Computed values

When Na4Mn4PAs3 in P4mm, tetragonal (biaxially strained by -0.8% in the (100) plane) is calculated with DFT-PBEsol, the volume is 18.3 Å³ per atom. When the gallium indium nitride Ga2InN3 in P-3m1, trigonal is calculated with PET-OMat-S (machine-learned potential), the formation energy is 0.11 eV per atom. When Pb8S2Se3Te3 in Pmm2, orthorhombic (-1% uniaxial deformation along [001]) is calculated with DFT (LDA), the volume is 28.4 Å³ per atom. When tetragonal PbTiO3 ((001) biaxial strain, ε∥ = +2%, ε⊥ = 0) is calculated with DFT-PBEsol, the energy relative to the unstrained cell is 9.670 meV/atom and the mean in-plane stress, positive in tension is 6.250 GPa. When the lanthanum yttrium scandium oxide LaYSc2O6 in P4/mmm, tetragonal is calculated with SevenNet-0 (machine-learned potential) (remark: without LO-TO splitting), the highest zone-center phonon frequency is 793 cm⁻¹. We ran r2SCAN+SOC on the tin tungsten oxide SnWO5 in Pmc21, orthorhombic and found that its volume is 15.8 Å³ per atom. When AlB2N2P in P3m1, trigonal is calculated with MACE-MPA-0 (machine-learned potential) (remark: without LO-TO splitting), the highest zone-center phonon frequency is 806 cm⁻¹. We ran SCAN on Mo10Ge3Si3 in Fmm2, orthorhombic and found that its computed band gap is 0.00 eV. When the lithium copper oxide LiCuO2 in C2/m, monoclinic (at a pressure of 2.5 GPa) is calculated with DFT-PBEsol, the lowest optical phonon at the zone centre (negative if imaginary) is 176.1 cm⁻¹. We ran DFT-r2SCAN on intermetallic InNi3 in I4/mmm, tetragonal (remark: doubtful) and found that its density of states within about 0.2 eV of the Fermi level is 1.050 states/eV per atom. When SnGeSeTe in Pm, monoclinic is calculated with HSE06@PBE, the computed band gap is 0.76 eV. We ran EAM (force field) on intermetallic CoPdCu in P-3m1, trigonal ((0001) biaxial strain, ε∥ = +1.5%, ε⊥ = 0) and found that its energy relative to the unstrained cell is 6.315 meV/atom and its mean in-plane stress, positive in tension is 5.109 GPa. We ran DFT-PBEsol on Ga2Al3NP4 in Cm (-0.5% biaxial strain in the (100) plane) and found that its computed band gap is 1.00 eV. When VSnS4 in P3m1 (-1% biaxial strain in the (0001) plane) is calculated with PBE+D3(BJ), the largest spin moment on one atom is 1.095 μB, the energy relative to the unstrained cell is 2.231 meV/atom and the mean in-plane stress, positive in tension is -1.722 GPa. We ran DFT-PBE on the beryllium manganese cobalt carbide BeMn2Co5C2 in P4/mbm, tetragonal and found that its volume is 9.5 Å³ per atom. When MgGeO2 in C2/m, monoclinic (at a pressure of 3 GPa) is calculated with rev-vdW-DF2, the volume is 11.7 Å³ per atom. We ran DFT-PBE on intermetallic CoAl in P63/mmc, hexagonal and found that its density of states within about 0.2 eV of the Fermi level is 0.828 states/eV per atom, its spin polarisation near the Fermi level is -32.85 % and its largest spin moment on one atom is 0.666 μB. We ran PBE+D3(BJ) on WMoS4 in P-6m2 (-3% biaxial strain in the (0001) plane) and found that its computed smallest direct gap is 1.928 eV. In the lab, unstrained WMoS4 (alloy, P63/mmc) shows a smallest direct gap of 1.92 eV (80 K, reflectance). We ran PET-OMAD-S (machine-learned potential) on MgCd2SSe2 in Imm2, orthorhombic (biaxially strained by -1.2% in the (001) plane) and found that its energy relative to the unstrained cell is 0.953 meV/atom and its mean in-plane stress, positive in tension is -0.493 GPa. When rock-salt LaTe in Fm-3m, cubic is calculated with PW91, the volume is 34.0 Å³ per atom. As measured, it has a volume of 33.11 Å³/atom (diffraction). When Sn2SiGe3 in Cm, monoclinic (+0.5% uniaxial deformation along [010]) is calculated with DFT-r2SCAN, the longest distance from Ge to its first shell of neighbours is 2.692 Å and the mean transverse strain is -0.101 %. When the scandium yttrium nitride Sc2YN3 in I4/mmm, tetragonal (biaxially strained by +0.8% in the (001) plane) is calculated with DFT-PBEsol, the lattice constant a is 3.300 Å, the lattice constant c is 13.74 Å, the density is 4.902 g/cm³, the mean distance to the nearest neighbour is 2.215 Å, the shortest distance from Y to its first shell of neighbours is 2.333 Å and the longest distance from Y to its first shell of neighbours is 2.368 Å. When Al2O3 in R3m (+1.5% biaxial strain in the (0001) plane) is calculated with SevenNet-l3i5 (machine-learned potential), the volume is 9.5 Å³ per atom. Experimentally, unstrained Al2O3 (R-3c) has a volume of 8.53 Å³/atom (diffraction). We ran SevenNet-0 (machine-learned potential) on Ti6AlN7 in C2/m (remark: without LO-TO splitting) and found that its highest zone-center phonon frequency is 545 cm⁻¹. We ran DFT-r2SCAN on double perovskite Ba2ScTaO6 in Fm-3m, cubic and found that its volume is 14.0 Å³ per atom. When Mg2TiGeO6 in R3, rhombohedral (biaxially strained by -2% in the (0001) plane) is calculated with DFT (LDA), the volume is 9.5 Å³ per atom. When the hafnium zirconium titanium oxide HfZrTi2O8 in Pm, monoclinic is calculated with DFT-PBE (remark: doubtful: it includes the strain energy of another functional's geometry), the formation energy is -3.21 eV per atom. We ran PBE+D3(BJ) on Mo2S3Se in P-6m2 and found that its lattice constant a is 3.180 Å, its lattice constant c is 24.49 Å, its density is 5.684 g/cm³ and its mean distance to the nearest neighbour is 2.422 Å. When the rubidium silver manganese fluoride Rb2AgMnF6 in Fm-3m, cubic (-0.8% uniaxial deformation along [111]) is calculated with PET-OMat-S (machine-learned potential), the energy relative to the unstrained cell is 0.135 meV/atom and the uniaxial stress, positive in tension is -0.331 GPa. When the magnesium cadmium cobalt oxide MgCdCoO3 in P3m1, trigonal is calculated with DFT-PBEsol, the net magnetic moment is 0.51 μB per atom. When the lutetium aluminum gallium oxide LuAlGa2O6 in Cm, monoclinic is calculated with DFT-PBEsol, the mean electron effective mass is 0.32 electron masses. When BePb3S3Se in R3m, rhombohedral is calculated with RPBE, the hole mass (harmonic mean over directions) is 0.717 m_e.